When ordered Ge<sub>0.5</sub>Si<sub>2.5</sub>N<sub>4</sub> [No. 6] (+3% uniaxial strain along [010]) is calculated with GFN1-xTB (tight binding), the calculated lowest direct band-gap energy E<sub>dir</sub> is 4.074 eV.
We ran GW (G0W0@PBE) on HfSnO<sub>4</sub> (hafnium tin oxide) [No. 115] and found that its calculated lowest direct band-gap energy E<sub>dir</sub> is 3.347 eV.
We ran r2SCAN on lutetium hafnate pyrochlore and found that its calculated lowest direct band-gap energy E<sub>dir</sub> is 3.191 eV.
We ran HSE06@PBE on ordered In<sub>0.5</sub>Ga<sub>0.5</sub>P [No. 8] (at 2 GPa) and found that its calculated lowest direct band-gap energy E<sub>dir</sub> is 2.053 eV. In the lab, In0.5Ga0.5P (alloy, F-43m) at ambient pressure shows a band gap of 1.85 eV (direct).
When InYbAl<sub>2</sub>O<sub>6</sub> (indium ytterbium aluminum oxide) [No. 164] (at 10 GPa) is calculated with HSE06 (remark: 4f levels left out), the calculated lowest direct band-gap energy E<sub>dir</sub> is 5.056 eV.
When Ba2ZrTiO6 [P4/mmm] (-1.5% uniaxial strain along [110]) is calculated with PBE0, the calculated lowest direct band-gap energy E<sub>dir</sub> is 4.135 eV.
We ran LDA on ScInO<sub>3</sub> (scandium indium oxide) [No. 155] (at 4 GPa) and found that its calculated lowest direct band-gap energy E<sub>dir</sub> is 3.194 eV.
When ordered GeS<sub>0.5</sub>Se<sub>0.5</sub> [No. 31] is calculated with r2SCAN+rVV10, the calculated lowest direct band-gap energy E<sub>dir</sub> is 1.257 eV. Experiment gives GeS0.5Se0.5 (alloy, Pnma) a smallest direct gap of 1.38 eV (polarised absorption and photoreflectance).
We ran HSE06@PBE on theta-alumina [No. 12] (+1.6% biaxial strain in the (001) plane) and found that its calculated lowest direct band-gap energy E<sub>dir</sub> is 6.459 eV. In experiments on unstrained Al2O3 (α, R-3c), the band gap is 8.8 eV (300 K).
When ordered Al<sub>0.75</sub>Ga<sub>0.25</sub>Sb [No. 215] (-2% biaxial strain in the (001) plane) is calculated with PBE+D3(BJ), the calculated lowest direct band-gap energy E<sub>dir</sub> is 0.675 eV.
When 2H-WS2 [P63/mmc] (at 1 GPa) is calculated with LDA, the calculated lowest direct band-gap energy E<sub>dir</sub> is 1.796 eV. As measured, WS2 (P63/mmc) has a smallest direct gap of 1.97 eV (roughly, as the A exciton's energy, at an unstated temperature, by spectroscopic ellipsometry, on exfoliated multilayer flakes).
We ran AM05 on C<sub>2</sub>SiN<sub>4</sub> [No. 9] and found that its calculated lowest direct band-gap energy E<sub>dir</sub> is 1.655 eV.
When HfSiO4 [Cmmm] (+2.4% biaxial strain in the (001) plane, other dimensions held) is calculated with GW (G0W0@PBE), the calculated lowest direct band-gap energy E<sub>dir</sub> is 3.476 eV.
We ran PBE0@PBE on a 2D sheet of arsenic telluride and found that its calculated lowest direct band-gap energy E<sub>dir</sub> is 1.770 eV.
We ran PBEsol on ordered Ge<sub>1.5</sub>Si<sub>1.5</sub>N<sub>4</sub> [No. 174] (-0.75% biaxial strain in the (0001) plane) and found that its calculated lowest direct band-gap energy E<sub>dir</sub> is 3.209 eV.
We ran GW (G0W0@PBE) on chalcopyrite magnesium silicon nitride and found that its calculated lowest direct band-gap energy E<sub>dir</sub> is 5.080 eV. In the lab, MgSiN2 (Pna21) shows a smallest direct gap of 6.35 eV (film, optical transmittance).
When zinc-blende AlP [F-43m] (+1.5% uniaxial strain along [001]) is calculated with GW (G0W0@PBE), the calculated lowest direct band-gap energy E<sub>dir</sub> is 4.062 eV. In the lab, unstrained AlP (F-43m) shows a smallest direct gap of 3.62 eV (experimental value from Madelung's handbook).
When silver aluminate [No. 160] (at 3 GPa) is calculated with HSE06@PBE, the calculated lowest direct band-gap energy E<sub>dir</sub> is 3.119 eV.
We ran HSE06@PBE on BaSnGe<sub>3</sub>O<sub>9</sub> [No. 188] (at 16 GPa) and found that its calculated lowest direct band-gap energy E<sub>dir</sub> is 5.620 eV.
When Sn<sub>2</sub>SbS<sub>2</sub>I<sub>3</sub> [No. 63] (+2% biaxial strain in the (010) plane) is calculated with LDA, the calculated lowest direct band-gap energy E<sub>dir</sub> is 0.599 eV. Measurements on unstrained Sn2SbS2I3 (Cmcm) find a band gap of 1.5 eV (photoconductivity).
We ran HSE06@PBE on HgMg3S4 [P3m1] and found that its calculated lowest direct band-gap energy E<sub>dir</sub> is 2.205 eV.
When Ge<sub>2</sub>N<sub>2</sub>O [No. 44] (+3% uniaxial strain along [010], other dimensions held) is calculated with PBE, the calculated lowest direct band-gap energy E<sub>dir</sub> is 2.509 eV.
When cubic perovskite cesium lead iodide is calculated with PBE, the calculated lowest direct band-gap energy E<sub>dir</sub> is 1.495 eV.
We ran PBEsol0 on Pb2SnO4 [P42/mbc] (+2.4% biaxial strain in the (100) plane) and found that its calculated lowest direct band-gap energy E<sub>dir</sub> is 3.777 eV.
When CdHgBe<sub>2</sub>S<sub>4</sub> (cadmium mercury beryllium sulfide) [No. 156] (+1.5% uniaxial strain along [0001]) is calculated with PBE+rVV10L, the calculated lowest direct band-gap energy E<sub>dir</sub> is 0.643 eV.
When Hf<sub>2</sub>ZrTiO<sub>8</sub> (hafnium zirconium titanium oxide) [No. 111] (-1.5% biaxial strain in the (001) plane) is calculated with HSE06, the calculated lowest direct band-gap energy E<sub>dir</sub> is 5.257 eV.
We ran PBE0 on Sc3AlN4 [R-3m] and found that its calculated lowest direct band-gap energy E<sub>dir</sub> is 3.391 eV.
When quartz-type gallium phosphate (+2.4% biaxial strain in the (0001) plane, other dimensions held) is calculated with HSE06@PBE, the calculated lowest direct band-gap energy E<sub>dir</sub> is 6.313 eV. In experiments on unstrained GaPO4 (P3121), the band gap is 7.1 eV.
When Li<sub>3</sub>PS<sub>2</sub>Se<sub>2</sub> [No. 42] is calculated with GW (G0W0@PBE), the calculated lowest direct band-gap energy E<sub>dir</sub> is 3.398 eV.
We ran HSE06 on CdZnO2 [P3m1] and found that its calculated lowest direct band-gap energy E<sub>dir</sub> is 1.237 eV.
When Cs<sub>2</sub>Mg<sub>2</sub>SbBi [No. 99] is calculated with HSE06@PBE, the calculated lowest direct band-gap energy E<sub>dir</sub> is 1.306 eV.
When Bi2O2Se [I4/mmm] (-2.4% uniaxial strain along [001], other dimensions held) is calculated with HSE06@PBE, the calculated lowest direct band-gap energy E<sub>dir</sub> is 2.196 eV.